Formula & Space group & System & Functional & Remark & Result & measured \\
\hline
MoSiGe & #153 & -0.75% biaxial strain parallel to (0001) & r2SCAN meta-GGA & - & ΔE vs. the undeformed cell 1.892 meV atom⁻¹; mean in-plane stress σ_∥ (positive = tensile) -2.908 GPa & - \\
NiAuAl2 & #160 & - & DFT (PBEsol) & - & elastic stiffness c13 100.1 GPa; elastic stiffness c33 245.9 GPa; elastic stiffness c44 55.90 GPa; Poisson's ratio (Hill) 0.362; longitudinal acoustic velocity (polycrystalline average) 4.532 km/s; transverse elastic wave velocity in the polycrystal 2.108 km/s & - \\
Ca2AgZn3 & R-3m & - & MACE-MPA-0 (machine-learned potential) & - & Voigt–Reuss–Hill shear modulus 22.11 GPa; polycrystalline Young's modulus (Hill) 57.10 GPa; elastic stiffness c11 74.00 GPa; elastic stiffness c12 29.66 GPa; elastic stiffness c13 31.12 GPa; elastic stiffness c33 79.18 GPa & - \\
Ti2GeC & #166 & - & PBEsol+DMFT & - & largest persistent d-electron local moment in the paramagnet 0.104 μB; largest instantaneous d-shell magnetic moment 1.565 μB; QP mass enhancement 1.150 & - \\
Zr3PdAl3Ge2 & P-62m & - & DFT (PBEsol) & without LO-TO splitting & highest optical phonon frequency at Γ 347 cm-1 & - \\
AuCu & #59 & - & HSE06 hybrid DFT & - & theoretical band gap 0.00 eV & - \\
Mg2SrS3 & P-3m1 & - & r2SCAN meta-GGA & - & average volume per atom 20.6 A^3/atom & - \\
Pb4GeSn3 & #35 & uniaxially strained by +3.6% along [001], zero transverse strain & HSE06 hybrid DFT & - & electronic density of states near the Fermi level (within about 0.2 eV) 0.139 states/eV per atom; ΔE vs. the undeformed cell 7.579 meV atom⁻¹; tension-positive uniaxial stress 1.752 GPa & - \\
IrAl7 & #47 & - & HSE06 hybrid DFT & - & electronic density of states near the Fermi level (within about 0.2 eV) 0.262 states/eV per atom & - \\
CaAu3Al2 & P6/mmm & - & DFT-LDA & doubtful & electronic density of states near the Fermi level (within about 0.4 eV) 0.416 states/eV per atom & - \\
zincblende ZnTe & - & uniaxially strained by +0.8% along [111] & r2SCAN meta-GGA & - & a-axis length 6.123 Å; calculated density 5.584 g/cc; mean NN distance 2.649 Å; min. Te–1NN distance 2.649 Å; first-shell Te bond distance (max.) 2.658 Å; mean ε_trans -0.175 % & unstrained ZnTe (F-43m): a = 6.1 Å (bulk), density 5.65 g/cm³ \\
SrCu2O2 & #141 & uniaxially strained by -2% along [001] & DFT (PBEsol) & - & ΔE vs. the undeformed cell 2.665 meV atom⁻¹; tension-positive uniaxial stress -2.986 GPa & - \\
cubic ZnS & - & - & PET-MAD-S 1.6 (machine-learned potential) & - & average volume per atom 19.6 A^3/atom & volume 19.84 Å³/atom (diffraction) \\
Zr4Cr & #166 & - & r2SCAN meta-GGA & - & average volume per atom 20.6 A^3/atom & - \\
Ta4V2C3 & #156 & - & r2SCAN+SOC & - & E_form -0.65 eV/atom & - \\
CdZn4SeTe4 & #160 & - & PET-OMat-S (machine-learned potential) & - & E_form -0.49 eV/atom & - \\
Mg2PbGePAs3 & P1 & on the lattice of Mg2SnPbPAs3 & r2SCAN meta-GGA & without LO-TO splitting & highest optical phonon frequency at Γ 326 cm-1 & - \\
CdZnHg2Se3Te & #8 & - & Stillinger-Weber (force field) & - & bulk modulus K 54 GPa & - \\
TiPS & #129 & constrained to the ZrPS lattice & SCAN & - & electronic density of states near the Fermi level (within about 0.2 eV) 0.425 states/eV per atom & - \\
YScF6 & Fm-3m & - & DFT-LDA & - & softest optical mode frequency at q = 0 (negative if unstable) 16.19 cm-1; average ε_∞ 2.124; n_∞ (orientational average) 1.457; birefringence (n_e − n_o) 0.000 & - \\
La3N2Se & #12 & - & r2SCAN+SOC & - & electronic density of states near the Fermi level (within about 0.4 eV) 0.247 states/eV per atom & - \\
InGa3P3Sb & #160 & - & PET-OMAD-S (machine-learned potential) & - & E_form -0.23 eV/atom & - \\
BaZnBO3F & #174 & +1% biaxial strain parallel to (11-20) & DFT (PBEsol) & - & ΔE vs. the undeformed cell 1.126 meV atom⁻¹; mean in-plane stress σ_∥ (positive = tensile) 1.323 GPa & - \\
alpha-Zn2V2O7 & C2/c & - & r2SCAN meta-GGA & - & min. Zn–1NN distance 1.942 Å; first-shell Zn bond distance (max.) 2.086 Å & - \\
NiAs-type TiAs & - & - & r2SCAN+rVV10 & - & average volume per atom 17.5 A^3/atom & - \\
Ir2AlSi & Fm-3m & - & DFT-LDA & - & E_form -0.60 eV/atom & - \\
Y2Ni6B & Fm-3m & - & optB86b-vdW & - & electronic density of states near the Fermi level (within about 0.2 eV) 0.692 states/eV per atom & - \\
NbFe4Pd & F-43m & - & r2SCAN meta-GGA & - & average volume per atom 13.2 A^3/atom & - \\
NbZr2 & #191 & - & r2SCAN meta-GGA & without LO-TO splitting & highest optical phonon frequency at Γ 169 cm-1 & - \\
Sr2In2Al2Te5Se3 & #1 & - & DFT (PBEsol) & - & E_form -0.89 eV/atom & - \\
Cd5PbS4Se2 & #156 & - & r2SCAN meta-GGA & - & hole conductivity effective mass (directional harmonic mean) 0.489 m_e & - \\
MgCdSn2P4 & #82 & - & DFT-LDA & - & hole conductivity effective mass (directional harmonic mean) 0.200 m_e & - \\